Computed values

Within r²SCAN, KN12Sr5Ti4V2 [No. 99] is found to have a volume of 14.3 Å³/atom.
Sc2Se5Si [No. 2] was studied in r²SCAN+rVV10, where its volume equals 28.0 Å³/atom.
Within r²SCAN, NbPt3Si [P-4m2] is found to have a volume of 16.1 Å³/atom.
Within r²SCAN, AgScIr2O6 [Cmmm] is found to have a volume of 10.8 Å³/atom.
Within r²SCAN+U, CsFe3Mo2O11 [No. 150] is found to have a volume of 16.1 Å³/atom.
GeIr2Pd [No. 11] was studied in r²SCAN, where its volume equals 15.1 Å³/atom.
FeHf2InO6 [No. 7] was studied in r²SCAN+U, where its volume equals 13.4 Å³/atom.
Within r²SCAN+rVV10, As5InPt3 [No. 29] is found to have a volume of 18.8 Å³/atom.
Within r²SCAN, Cu3LaO6 [No. 160] is found to have a volume of 13.0 Å³/atom.
Within r²SCAN+rVV10, AlFeSb [No. 156] is found to have a volume of 18.1 Å³/atom.
Within r²SCAN, Ti18Ga22N9 [C2/m] (no spin) is found to have a volume of 13.7 Å³/atom.
LiMnSe2 [No. 227] was studied in r²SCAN, where its volume equals 18.8 Å³/atom.
Within r²SCAN+rVV10, AsF3MnPt2 [No. 2] is found to have a volume of 15.4 Å³/atom.
Within r²SCAN, ScSiTi [No. 139] is found to have a volume of 18.3 Å³/atom.
Within r²SCAN+rVV10, HgTe [No. 136] is found to have a volume of 36.7 Å³/atom. As measured, HgTe (F-43m) has a volume of 33.70 Å³/atom (diffraction).
FePb2Sb [C2/m] was studied in r²SCAN+rVV10, where its volume equals 25.3 Å³/atom.
AgB2CuFe2Ni2O10 [No. 55] was studied in r²SCAN+U, where its volume equals 9.9 Å³/atom.
Within r²SCAN, MoO5Zn2 [No. 62] is found to have a volume of 13.5 Å³/atom.
In3N5W [No. 4] was studied in r²SCAN, where its volume equals 16.6 Å³/atom.
Within r²SCAN+rVV10, HBO2 [P212121] is found to have a volume of 6.7 Å³/atom. Measurements on HBO2 (P21/c) find a volume of 8.87 Å³/atom (diffraction).
Within r²SCAN+rVV10, Cu(OH)Br [P41212] is found to have a volume of 14.8 Å³/atom.
Mo2Nb2O11 [No. 8] was studied in r²SCAN, where its volume equals 14.1 Å³/atom.
Within r²SCAN, Mo2N5Y [No. 63] is found to have a volume of 15.6 Å³/atom.
Within r²SCAN+U, BiMnO3 [No. 146] is found to have a volume of 12.4 Å³/atom.